DFT results

formula, space group, case, theory, remark, result, observed
columbite-type NiV2O6, -, -, HSE06, -, cell volume per atom 9.8 A^3/atom, NiV2O6 (P-1): volume 10.88 Å³/atom (diffraction)
InSnTe, No. 166, -, r²SCAN+rVV10, -, formation energy from the elements -0.28 eV per atom, -
GdNi4Si, No. 65, -, r2SCAN, the magnetic order is undecided, maximum local magnetic moment 7.02 Bohr magnetons; saturation magnetisation μ_0M_s 1.03 T; magnitude of the spin polarization at the Fermi level 4 %; energy by which FM order is favored over the best competing order 1 meV per magnetic atom, "saturation moment per atom 1.2 μB (powder, 5 K, magnetisation in 50 kOe)"
CoHPO3·H2O, No. 29, -, the RPA on the spins' coupling (on r²SCAN+U's orbitals), too small to rank the orders, RPA energy gain of ferromagnetic over antiparallel alignment 0.0 meV per magnetic atom, -
FePd6Bi, No. 123, -, r2SCAN, -, net magnetization 0.00 μB/atom, -
Ti3TlC, Pm-3m, "double counting: fixed, bands: pbesol, kelvin: 600", "PBEsol+DMFT at 600 K with a fixed double counting, paramagnetic", -, "DMFT gap in the paramagnetic phase 0.0 eV; mass enhancement m*/m from DFT+DMFT 1.32; Sommerfeld coefficient γ per formula unit from DMFT 12.8 mJ/(mol K²); largest long-time local moment (z component, paramagnetic DMFT) 0.21 Bohr magnetons; largest instantaneous local magnetic moment along one axis from DMFT 1.62 Bohr magnetons", -
Ba2GaSbS5, No. 62, -, HSE06, -, K_HSE06 28 GPa; shear modulus calculated with the HSE06 hybrid functional 18 GPa; Young's modulus calculated with HSE06 44 GPa, -
Ag2PdP2O7, No. 15, -, r²SCAN+rVV10, -, theoretical energy band gap 1.64 eV, -